Compound  Symmetry  System  Functional  Remark  Atomic volume [Å³/atom]  measured
antiperovskite Sc3PbB  -  -  r2SCAN  -  20.5  volume 19.75 Å³/atom (diffraction)
TiCo4Ir3  I4/mmm  at 9 GPa  r2SCAN  doubtful  12.6  -
tetragonal RaAgSF  P4/nmm  -  PBEsol  -  21.4  -
rhombohedral Bi8Te3  R-3m  at a pressure of 4 GPa  BEEF-vdW  -  34.0  -
Ag3RhCo6  P3m1  -  PBEsol  -  12.8  -
SrMoO3  Imma  +1.5% uniaxial strain along [001]  r2SCAN  -  12.6  -
trigonal In5AlSb3As3  P3m1  -  revPBE0  -  31.0  -
tetragonal V3IrRh  I4mm  -  r2SCAN  -  13.6  -
tetragonal Pt4AuNi5  P4/mmm  FM  r2SCAN  doubtful  13.3  -
triclinic C12H10CuN12  P-1  biaxially strained by -1.5% in the (001) plane  rVV10  -  10.3  unstrained C12H10CuN12 (P-1): volume 10.92 Å³/atom (293 K, diffraction)
tetragonal GeSn4S2Te3  I4/mmm  -  r2SCAN  -  28.2  -
Si  Ia-3  +3% uniaxial strain along [110]  PET-OMAD-S (machine-learned potential)  -  18.2  unstrained Si (Ia-3): volume 18.26 Å³/atom (diffraction)
tetragonal WFe2Ni  P4/mmm  -  PBEsol  -  11.4  -
rhombohedral BaCaF2  R-3m  -  MS-B86bl  -  27.6  -
Sc4FeCo3  P4/mmm  -  SevenNet-l3i5 (machine-learned potential)  -  15.1  -
K2NiF4-type Ba2ZrO4  -  -  LDA  -  16.2  volume 17.16 Å³/atom (diffraction)
triclinic C22H10Cl4N2  P-1  at a pressure of 3 GPa  BEEF-vdW  -  11.2  C22H10Cl4N2 (P-1) at ambient pressure: volume 12.57 Å³/atom (174 K, diffraction)
Na2BeSnP2  P3m1  -  HSE06  -  21.3  -
beta-PbO2  P42/mnm  +2% biaxial strain in the (001) plane  PBEsol  -  14.6  unstrained PbO2 (P42/mnm): volume 13.88 Å³/atom (diffraction)
TiMoS4  P-6m2  +2% biaxial strain in the (0001) plane  rev-vdW-DF2  -  18.9  -
rhombohedral Ca4P2BrI  R-3m  -  r2SCAN+rVV10  -  28.0  -
hexagonal USn  P63/mmc  -  PBEsol  -  27.7  -
orthorhombic Al4N2PSb  Amm2  -  PET-MAD-S 1.6 (machine-learned potential)  doubtful: it relaxed to a cell whose proportions differ from the given one's by over 8%  16.0  -
ScN  P-6m2  -  PBEsol  -  11.5  ScN (Fm-3m): volume 10.94 Å³/atom (diffraction)
monoclinic red lead (Pb3O4)  P21/c  -  rVV10  -  19.0  Pb3O4 (Pbam): volume 18.17 Å³/atom (140 K, diffraction)
CoNi3  P-6m2  +0.5% biaxial strain in the (0001) plane  N12  -  10.5  -
ZrTiV3Ni  R3m  -  HSE06  -  14.8  -
orthorhombic ZrSnTe4  Cmc21  -  r2SCAN+rVV10  -  32.1  -
cubic Cs2NaAgF6  Fm-3m  -  LDA  -  15.9  -
tetragonal Pb2NbO4  I4/mmm  -  HSE06  -  15.0  -
monoclinic Li2GdZn9  C2/m  -  PBE+U  -  15.9  -
ReRu3  P63/mmc  -  HSE06  -  13.5  -